Computed values

## Ge₄SSeTe₂ (space group R3m)
DFT (r2SCAN) results
calculated minimum direct band gap: 0.814 eV

## Hf₃TiO₈ (hafnium titanium oxide) (space group C2/m), under biaxial strain of -2.4% in the (001) plane
RS-DDH results
calculated minimum direct band gap: 4.683 eV

## m-ZrO₂, uniaxially strained by -3.6% along [010]
evGW0@r2SCAN results
calculated minimum direct band gap: 5.873 eV
lab value: unstrained ZrO2 (monoclinic, P21/c): smallest direct gap = 5.3 eV (electron energy loss spectroscopy)

## Ba₃SSe₂ (space group P3̄m1), with the lattice vectors of Pb₃SSe₂
DFT (PBEsol) results
calculated minimum direct band gap: 1.333 eV

## AgZnVO₄ (silver zinc vanadium oxide) (space group I4̄)
hybrid DFT (HSE06) results
calculated minimum direct band gap: 4.114 eV

## MoSiGe (space group P3₂12), (0001) plane strained biaxially by +1.5%, remaining dimensions unchanged
r2SCAN+D3(BJ)-ATM results
remark: doubtful: the gap is so narrow that the bands may be crossed or inverted
calculated minimum direct band gap: 0.472 eV

## InAlAsSb (space group Pmm2), +2.4% uniaxial strain along [010]
HISS+SOC results
calculated minimum direct band gap: 1.019 eV
strain energy per atom: 4.441 meV/atom
longitudinal stress in uniaxial tension (+) or compression (−): 2.088 GPa

## chalcostibite CuSbS₂
GLLB-SC results
calculated minimum direct band gap: 2.074 eV
lab value: smallest direct gap = 1.41 eV (orthorhombic chalcostibite, powder, UV-VIS-NIR diffuse reflectance)